Calculated properties

Formula, Space group, System, Functional, Remark, Result, measured
Sr2U(SeH)Se4, #36, -, r2SCAN+rVV10, -, mean Bader basin volume (Sr) 19.3 Å³; mean Bader basin volume (U) 19.9 Å³; mean Bader basin volume (H) 6.2 Å³; mean Bader basin volume (Se) 33.8 Å³, -
Hg2Cr2TaS6, #12, -, r2SCAN+rVV10, -, nearest neighbours (Cr–S) 2.38 Å; nearest neighbours (Ta–S) 2.43 Å; nearest neighbours (Hg–Hg) 3.11 Å, -
BiFe2InO6, #146, -, r2SCAN+U, -, volume 12 Å³/atom, -
V2NiAl, #123, -, DFT (r2SCAN), elastically unstable, elastic constant (C11) 164 GPa; elastic constant (C12) 188 GPa; elastic constant (C13) 101 GPa; elastic constant (C33) 239 GPa; elastic constant (C44) 110 GPa; elastic constant (C66) 104 GPa, -
La2Cu5Au5, #47, -, DFT (r2SCAN), -, "electrons per atom (filled shells, La 5d) 2.2; band centre from the Fermi level (filled shells, La 5d) -3.16 eV; electrons per atom (filled shells, La 4f) 0.2; band centre from the Fermi level (filled shells, La 4f) -2.90 eV; electrons per atom (filled shells, Cu 3d) 9.8; band centre from the Fermi level (filled shells, Cu 3d) -2.77 eV", -
Au6GaSn2, #12, recoil-free γ-ray resonance absorption by tin-119, DFT (r2SCAN), -, isomer shift against CaSnO3 or SnO2 (Sn) 2.39 mm/s; quadrupole splitting (Sn) 0.58 mm/s; field gradient Vzz (Sn) -6.88 ×10²¹ V/m²; field gradient's asymmetry (Sn) 0.34, -
CaSn2Bi2, R-3m, -, r2SCAN+rVV10, -, resistivity times mean free path along worst axis 271 ×10⁻¹⁶ Ω m², -
OsOF5, #62, -, r2SCAN+rVV10, -, volume 13 Å³/atom, volume = 14.82 Å³/atom (diffraction)
Nb14MoRu, #65, -, DFT (r2SCAN), -, nearest neighbours (Nb–Mo) 2.75 Å; nearest neighbours (Nb–Ru) 2.75 Å; nearest neighbours (Nb–Nb) 2.83 Å, -
CsGeON, #29, -, r2SCAN + spin-orbit coupling, -, valence spin splitting 2 meV; conduction spin splitting 0.00 meV, -
Na2TiWO6, P4mm, -, DFT (r2SCAN), -, electron mass (in the ab plane) 0.34 m_e; electron mass (along c) 36 m_e, -
K3Mo4O13F·3H2O, P-1, -, hybrid DFT (HSE06), -, theoretical least direct gap 4.75 eV; theoretical band gap with spin-orbit coupling 4.75 eV, -
Li2SrCaBr6, #146, -, r2SCAN+rVV10 shifted to the HSE06 gap, -, refractive index at 589 nm (across c) 1.82; refractive index at 589 nm (along c) 1.81, -
CaPd2Au5, #55, -, DFT (r2SCAN), -, interband ε2 (3 eV) 10; interband ε2 (5 eV) 5.2, -
DyAl2Si2, #164, -, DFT (r2SCAN), -, mean interband ε2 from 800 to 2500 nm 15, -
CaHfPt2, #123, -, DFT (r2SCAN), -, permittivity at 633 nm (ε1) -5.7; permittivity at 633 nm (ε2) 9.4, -